DFT results

Ca$_3$Hg$_2$As$_3$P (space group Cm) / DFT (r2SCAN) / D$_{calc}$: 6.065 g/cm^3 / mean nearest-neighbor separation: 2.729 Å / a-axis lattice constant: 15.64 Å / unit-cell parameter b: 4.354 Å / cell parameter along the c axis: 6.777 Å / cell angle beta (conventional cell): 112.8 deg
RuI$_3$ (space group P6$_3$/mcm), neutral I antisite on the Ru site, calculated in a cell of 24 atoms / r2SCAN+D3(BJ) / average outward relaxation of the first-neighbor shell around the defect: 0.388 Å / greatest distance moved by any host atom: 0.472 Å
Y$_3$Ni$_2$Zn (space group P4/mmm), (101)-oriented surface, film 12.9 angstroms in thickness / hybrid DFT (HSE06) / vacuum work function: 3.42 eV
LaFeAl$_4$ (space group Pmma), (001)-oriented surface, film 6.9 angstroms in thickness / AM05 / density of states N(E) averaged over approximately E$_F$ ± 0.2 eV: 0.836 states/eV per atom / spin polarization near the Fermi level: -12.14 % / largest local magnetic moment (spin contribution): 1.187 μ_B
Sc3Pd12Sn (space group P4/mmm), neutral Pd vacancy (site 4 of 5), 32-atom cell / DFT (PBEsol) / density of states N(E) averaged over approximately E$_F$ ± 0.4 eV: 0.579 states/eV per atom
Ir$_7$Rh$_3$ (space group C2/m), (010)-oriented surface, film 7.6 angstroms in thickness / OFR2 (remark: doubtful: it includes the strain energy of another functional's geometry) / surface energy: 3.11 J m-2
In3GaTe10 (space group Cm) / HSE06+D3 / D$_{calc}$: 5.752 g/cm^3 / mean nearest-neighbor separation: 2.758 Å / a-axis lattice constant: 16.67 Å / unit-cell parameter b: 4.263 Å / cell parameter along the c axis: 13.74 Å / cell angle beta (conventional cell): 90.81 deg
CaAg$_2$Ge$_2$ (space group I4/mmm), neutral vacancy on the Ag sublattice, vs. pure elements, 25 atoms/cell / mBEEF (remark: doubtful: it includes the strain energy of another functional's geometry) / ΔE$_f$: 1.06 eV
CsRbCdPb (space group Ama2) / DFT (PBEsol) / conduction-band effective mass: 0.15 mₑ
Sr$_2$Bi$_2$O$_2$Te$_3$ (space group C2/m) / hybrid DFT (HSE06) / a-axis lattice constant: 14.46 Å / unit-cell parameter b: 4.284 Å / cell parameter along the c axis: 9.752 Å / D$_{calc}$: 6.520 g/cm^3 / mean nearest-neighbor separation: 2.521 Å / cell angle beta (conventional cell): 121.8 deg
In$_2$Ti$_2$O$_7$ (space group C2/m), (110)-oriented surface, film 10.4 angstroms in thickness / hybrid DFT (HSE06) / surface energy: 0.94 J m-2
Ga$_6$PAs$_5$ (space group Pm), Si-on-Ga substitution (site 3 of 6), 1 out of 12 / DFT (PBEsol) (remark: doubtful) / substitution energy E$_{sub}$: 1.20 eV
Ca3LaSn12 (space group P4/mmm), neutral N interstitial, 32-atom cell / DFT (r2SCAN) / greatest distance moved by any host atom: 0.217 Å
Ba$_2$LaTaO$_6$ (space group R$\bar{3}$) / HISS / calculated widest DOS gap near the Fermi level E$_F$: 5.946 eV / calculated HOMO-LUMO energy gap ΔE$_{HL}$: 5.946 eV
RbInPo (space group P2$_1$/m) / DFT (r2SCAN) / density of states N(E) averaged over approximately E$_F$ ± 0.4 eV: 0.079 states/eV per atom
SrO, film with its surfaces parallel to the (10$\bar{1}$1) planes, about 15 Å thick, with selenium in place of the outermost oxygen / DFT (LDA) / ionization potential: 6.40 eV
In$_4$Al$_3$P$_3$As$_4$ (space group P1) / DFT (LDA) / calculated widest DOS gap near the Fermi level E$_F$: 0.308 eV / calculated HOMO-LUMO energy gap ΔE$_{HL}$: 0.308 eV
WPtAu (space group P4/nmm), (110) surface, 9.8 Å film / optB88-vdW / density of states N(E) averaged over approximately E$_F$ ± 0.2 eV: 0.628 states/eV per atom
ordered ZnSe$_{0.375}$Te$_{0.625}$ (space group Cm), Bi-on-Te substitution (site 5 of 5), x_Bi = 10% / DFT (PBEsol) / calculated HOMO-LUMO energy gap ΔE$_{HL}$: 0.000 eV
La$_2$Cu$_4$Ge$_3$As (space group P4mm), Bi-on-Ge substitution (site 1 of 3), 1 out of 9 / HSEsol / density of states N(E) averaged over approximately E$_F$ ± 0.4 eV: 0.206 states/eV per atom
Ba$_5$Au$_2$O$_8$ (space group I4/mmm) / PBEsol+D3(BJ) (remark: doubtful: it includes the strain energy of another functional's geometry) / ΔE$_f$: -2.18 eV atom⁻¹
Sr9YAg4Zn2 (space group Cm), far pair / PET-MAD-S 1.6 (machine-learned potential) / energy change ΔE on forming the pair from isolated defects: -0.016 eV
orthorhombic BaSi2 (space group Pnma), Zn substituting for Si (site 1 of 3), 1 in 32 / hybrid DFT (HSE06) / a-axis lattice constant: 8.943 Å / unit-cell parameter b: 6.762 Å / cell parameter along the c axis: 11.56 Å / mean dopant–neighbour distance over the 3 closest atoms: 2.750 Å / volume change per atom: -0.004 %
CrRh$_2$, film with its surfaces parallel to the (10$\bar{1}$0) planes, about 12 Å thick, with ruthenium in place of the outermost rhodium / DFT (r2SCAN) (remark: doubtful) / net magnetic moment μ: 0.59 Bohr magnetons per atom
orthorhombic Sb$_2$O$_3$ (space group Pccn) / HSE06@PBE / calculated minimum direct band gap: 3.095 eV [measured: optical gap 3.32 eV (taking the transition as direct, at an unstated temperature, by diffuse reflectance, on a powder)]
NaFe$_2$BiO$_6$ (space group R3), neutral vacancy on the Fe sublattice (site 1 of 2), vs. pure elements, 40 atoms/cell / DFT (r2SCAN) / ΔE$_f$: 5.49 eV
Cd$_4$La$_3$GdPd$_8$ (space group R$\bar{3}$m) / MACE-MPA-0 (machine-learned potential) / B$_0$: 65 GPa
MnFe2Ni (space group P4mm), (110) surface, 3.4 Å film / PBEsol+SOC / calculated band gap: 0.00 eV
ordered Cd$_{0.8}$Zn$_{0.2}$O (space group R3m) / DFT (r2SCAN) / volume per atom: 15.3 Å³/atom
Mg$_4$ZrAg$_5$ (space group P4/mmm), (110)-oriented surface, film 4.5 angstroms in thickness / r2SCAN+SOC / vacuum work function: 3.71 eV
KAg2PSe4 (space group I-42m), (100) surface, 13.7 Å film / HISS / calculated minimum direct band gap: 2.238 eV
orthorhombic CuGeO$_3$ (space group Pmma), Pb-on-Ge substitution, 1 out of 8 / HSE06+D3(BJ) (remark: not the ground state; doubtful: it includes the strain energy of another functional's geometry) / substitution energy E$_{sub}$: 3.99 eV